Calculated properties

DFT-r2SCAN predicts that Ni6 Ti7 (space group R-3m, rhombohedral) has a volume of 13.5 Å³/atom.
TM gives Cu1 Nb6 P2 (space group P-62m, hexagonal) a volume of 15.8 Å³/atom.
DFT-PBEsol gives ordered Mg0.5Zn0.5O (space group I41/amd, tetragonal) a volume of 9.5 Å³/atom.
DFT-r2SCAN predicts that Ag2 Cu1 Ni1 O4 (space group P2/m, monoclinic) (+0.5% (001) biaxial strain) has a volume of 11.6 Å³/atom.
SevenNet-0 (machine-learned potential) predicts that Ga2 La1 Ni4 Y1 (space group P-6m2, hexagonal) (+3.6% (0001) biaxial strain) has a volume of 17.8 Å³/atom.
Experimentally, As2Se3 (P21/c) has a volume of 25.62 Å³/atom (diffraction). HSE06+D3(BJ) predicts that arsenic triselenide (space group P-3m1, trigonal) has a volume of 21.9 Å³/atom.
DFT-r2SCAN predicts that ordered In0.3Ga0.1Al0.6As0.6Sb0.4 (space group C2, monoclinic) (+2% strain applied along the [100] axis) has a volume of 27.3 Å³/atom.
DFT (LDA) gives Ge1 S3 Sr1 (space group Pm-3m, cubic) a volume of 20.9 Å³/atom.
r2SCAN+D3(BJ) gives C2H6N4Se2 (space group P21/c, monoclinic) a volume of 11.3 Å³/atom.
SevenNet-0+D3(BJ) (machine-learned potential) predicts that La1 Lu2 O7 Ta1 (space group Cmcm, orthorhombic) (-0.75% (001) biaxial strain) has a volume of 13.1 Å³/atom.
rev-vdW-DF2 gives SnTiSSe3 (space group Pm) a volume of 24.3 Å³/atom.
DFT-r2SCAN gives La1 O6 Pt1 Sb1 (space group P-31c, trigonal) a volume of 14.0 Å³/atom.